hybrid DFT (HSE06) gives a titanium substitutional on bismuth in YCd2BiO6 (space group R3) (substituted fraction x = 1/4) (remark: doubtful: the run may have ended in a false, metastable or unconverged electronic or spin state) a theoretical widest gap near the Fermi level of 2.032 eV and a theoretical gap between filled and empty levels of 0.000 eV. vdW-DF-C09 gives InGa3S4 (space group R3m) a theoretical widest gap near the Fermi level of 1.201 eV and a theoretical gap between filled and empty levels of 1.201 eV. r2SCAN+D4 predicts that a sulfur substitutional on oxygen in Sr2CuO2Cl (space group R-3m) (substituted fraction x = 1/8) has a theoretical widest gap near the Fermi level of 2.773 eV and a theoretical gap between filled and empty levels of 2.773 eV. HISS gives a neutral yttrium-site vacancy (6-fold site) in Y3VO7 (space group C2221) (44-atom supercell) a theoretical widest gap near the Fermi level of 2.896 eV, a theoretical gap between filled and empty levels of 2.896 eV, a net spin moment of the cell of 3 μB and a largest spin moment on one atom of 0.824 μB. Experiment gives Sc2S3 (Fddd) a band gap of 2.8 eV. r2SCAN+rVV10 gives scandium(III) sulfide (space group Fddd) a theoretical widest gap near the Fermi level of 1.358 eV and a theoretical gap between filled and empty levels of 1.358 eV. Experimentally, CsGdZnTe3 (Cmcm) has an optical gap of 2.13 eV (at an unstated temperature, by optical absorption, on a single crystal). DFT (PBEsol) gives a neutral gadolinium-site vacancy in CsGdZnTe3 (space group Cmcm) (36-atom supercell) a theoretical widest gap near the Fermi level of 0.593 eV and a theoretical gap between filled and empty levels of 0.000 eV. hybrid DFT (HSE06) predicts that an arsenic substitutional on sulfur in Rb2NiS2 (space group Immm) (doped with 6.25% arsenic) has a theoretical widest gap near the Fermi level of 1.140 eV, a theoretical gap between filled and empty levels of 1.140 eV, a net spin moment of the cell of 1 μB and a largest spin moment on one atom of 0.247 μB. hybrid DFT (HSE06) gives a neutral N vacancy (next to 5 Sc and 1 Y) in YSc7N8 (space group Fm-3m) (32-atom cell) a theoretical widest gap near the Fermi level of 0.326 eV and a theoretical gap between filled and empty levels of 0.000 eV. HISS gives Sn substituting for V in VSe (space group Cmcm) (1 in 16) a theoretical widest gap near the Fermi level of 2.372 eV, a theoretical gap between filled and empty levels of 2.372 eV, a net spin moment of the cell of 3 μB and a largest spin moment on one atom of 2.716 μB. DFT (PBEsol) predicts that Mg2Cd2Se3Te (space group R3m) has a theoretical widest gap near the Fermi level of 0.523 eV and a theoretical gap between filled and empty levels of 0.523 eV. DFT (LDA) gives sodium permanganate (space group P21/c) a theoretical widest gap near the Fermi level of 1.915 eV and a theoretical gap between filled and empty levels of 1.915 eV. DFT (r2SCAN) predicts that a sulfur substitutional on tellurium in Cd3HgSe2Te2 (space group Cmm2) (substituted fraction x = 1/8) has a theoretical widest gap near the Fermi level of 0.511 eV and a theoretical gap between filled and empty levels of 0.511 eV. In the lab, SrHfO3 (cubic perovskite, Pm-3m) shows a band gap of 6.1 eV. r2SCAN+D3(BJ) gives strontium hafnate (space group R-3c) a theoretical widest gap near the Fermi level of 4.706 eV and a theoretical gap between filled and empty levels of 4.706 eV. LC-ωPBE+SOC gives CdHgSe2 (space group P3m1) a theoretical widest gap near the Fermi level of 4.745 eV and a theoretical gap between filled and empty levels of 4.745 eV. Experiment gives undoped CuInSe2 (I-42d) a band gap of 1.01 eV. r2SCANh gives Sc substituting for In in chalcopyrite CuInSe2 (space group I-42d) (1 in 8) a theoretical widest gap near the Fermi level of 0.957 eV and a theoretical gap between filled and empty levels of 0.957 eV. HISS predicts that Ag2Al2STe3 (space group C2) has a theoretical widest gap near the Fermi level of 2.601 eV and a theoretical gap between filled and empty levels of 2.601 eV. DFT (PBEsol) gives a neutral oxygen-site vacancy (site 2 of 3) in SnGe3O8 (space group C2/m) (36-atom supercell) a theoretical widest gap near the Fermi level of 1.641 eV and a theoretical gap between filled and empty levels of 1.641 eV. DFT (r2SCAN) predicts that a neutral oxygen-site vacancy (site 1 of 2) in Li2PdTeO6 (space group R3) (40-atom supercell) has a theoretical widest gap near the Fermi level of 1.356 eV and a theoretical gap between filled and empty levels of 1.356 eV. rMS-RPBEl gives a gallium substitutional on tin in HfZr2SnSe8 (space group P-3m1) (substituted fraction x = 1/4) (remark: doubtful: the moment doesn't fit the electron count, so bands are partly filled on this k-mesh) a theoretical widest gap near the Fermi level of 0.455 eV and a theoretical gap between filled and empty levels of 0.000 eV. r2SCANh gives Na2ThP2 (space group P-3m1) a theoretical widest gap near the Fermi level of 2.188 eV and a theoretical gap between filled and empty levels of 2.188 eV. hybrid DFT (HSE06) gives Zn substituting for Li in LiSbS2 (space group R-3) (8.33% Zn) a theoretical widest gap near the Fermi level of 1.566 eV and a theoretical gap between filled and empty levels of 0.000 eV. HSE12s predicts that neutral antisite gallium on the aluminum sublattice (site 2 of 3) in Ga3Al3PAs5 (space group P1) (24-atom supercell) has a theoretical widest gap near the Fermi level of 2.024 eV and a theoretical gap between filled and empty levels of 2.024 eV. Experimentally, LuVO4 (I41/amd) has an optical gap of 3.76 eV (at an unstated temperature, by optical absorption, on a single crystal). vdW-DF-cx predicts that a rhodium substitutional on lutetium in lutetium orthovanadate (space group C2/c) (substituted fraction x = 1/4) (remark: doubtful) has a theoretical widest gap near the Fermi level of 0.630 eV. LMBJ gives a zinc substitutional on boron in SrB2PtO6 (space group R-3) (substituted fraction x = 1/8) a theoretical widest gap near the Fermi level of 2.329 eV and a theoretical gap between filled and empty levels of 0.000 eV. hybrid DFT (HSE06) predicts that an arsenic substitutional on carbon in YAlCO (space group R-3m) (substituted fraction x = 1/8) has a theoretical widest gap near the Fermi level of 0.901 eV and a theoretical gap between filled and empty levels of 0.000 eV. DD-r2SCANH gives a phosphorus substitutional on oxygen (next to 2 Bi) in Bi6MoO12 (space group R-3) (substituted fraction x = 1/24) (remark: doubtful: the cells may differ in a second way, such as a distortion that only some of them made, so their differences needn't come from the stated change) a theoretical widest gap near the Fermi level of 2.057 eV and a theoretical gap between filled and empty levels of 2.057 eV. hybrid DFT (HSE06) predicts that a neutral In vacancy (site 1 of 2) in Cu4In3AlO8 (space group C2/m) (32-atom cell) (remark: doubtful: the run may have ended in a false, metastable or unconverged electronic or spin state) has a theoretical widest gap near the Fermi level of 0.670 eV, a theoretical gap between filled and empty levels of 0.604 eV, a net spin moment of the cell of 1 μB and a largest spin moment on one atom of 0.488 μB. ωB97X predicts that KIBr6 (space group C2/m) has a theoretical widest gap near the Fermi level of 5.891 eV and a theoretical gap between filled and empty levels of 5.891 eV. DFT (PBEsol) gives Sb substituting for Pb (next to 6 Te) in Pb2SnSTe2 (space group P3m1) (1 in 8) a theoretical widest gap near the Fermi level of 0.223 eV and a theoretical gap between filled and empty levels of 0.000 eV. r2SCANh predicts that a tantalum substitutional on germanium in LT-TiPtGe (substituted fraction x = 1/8) has a theoretical widest gap near the Fermi level of 0.647 eV, a theoretical gap between filled and empty levels of 0.000 eV, a net spin moment of the cell of 1 μB and a largest spin moment on one atom of 0.209 μB. HSE06+D3(BJ) gives Ga8TeSe4S3 (space group P3m1) a theoretical widest gap near the Fermi level of 1.101 eV and a theoretical gap between filled and empty levels of 1.101 eV. hybrid DFT (HSE06) gives BaCuPS4 (space group I-4) a theoretical widest gap near the Fermi level of 3.395 eV and a theoretical gap between filled and empty levels of 3.395 eV.